DFT results

NiInGe in R-3m, no. 166
functional: r2SCAN
cell volume per atom: 17 Å3/atom

Li8Tl4Bi3Sb in P-3m1
functional: r2SCAN+rVV10
cell volume per atom: 22 Å3/atom

SnSe2 (tin diselenide) in Ibam, no. 72, non-spin-polarized
functional: r2SCAN+rVV10
cell volume per atom: 33 Å3/atom
observed: SnSe2 (P-3m1): volume = 25.64 Å³/atom (diffraction)

Si3As5 in R-3m, no spin
functional: r2SCAN+rVV10
cell volume per atom: 23 Å3/atom

Ti2GeO2 in C2/m, no. 12
functional: r2SCAN
cell volume per atom: 12 Å3/atom

ErFeZn2 in P4/nmm, no. 129
functional: r2SCAN
cell volume per atom: 18 Å3/atom

Ti2V3P5 in Cmcm, no. 63
functional: r2SCAN+rVV10
cell volume per atom: 15 Å3/atom

Al5BiP4 in R-3m, no. 166
functional: r2SCAN+rVV10
cell volume per atom: 18 Å3/atom

LuCoC in P21/c
functional: r2SCAN
cell volume per atom: 13 Å3/atom

Sc6MnNi in Fm-3m, no. 225
functional: r2SCAN
cell volume per atom: 21 Å3/atom

MoSiO5 in P2_1, no. 4
functional: r2SCAN+rVV10
cell volume per atom: 13 Å3/atom

BiRuTcO6 in P312, no. 149
functional: r2SCAN
cell volume per atom: 13 Å3/atom